DFT results

When α-Sn (space group Fd-3m) is calculated with PBE+SOC, the volume per atom is 37 A^3/atom. Experiment gives it a volume of 34.19 Å³/atom (diffraction).

We ran DFT-PBEsol on In1 N5 Sc2 Y2 (space group R3m, no. 160) and found that its calculated direct gap Eg,dir is 1.132 eV.

When Cd3 Pb1 Se4 (space group Cm, no. 8) is calculated with PBE+D3(BJ) (remark: doubtful: the k-points may have missed a band edge, or a crossing of bands), the average electron effective mass is 0.33 mₑ.

When palladium diselenide (space group Pa-3, no. 205) is calculated with DFT-PBE, the volume per atom is 21 A^3/atom. Measurements on PdSe2 (Pbca) find a volume of 21.20 Å³/atom (diffraction).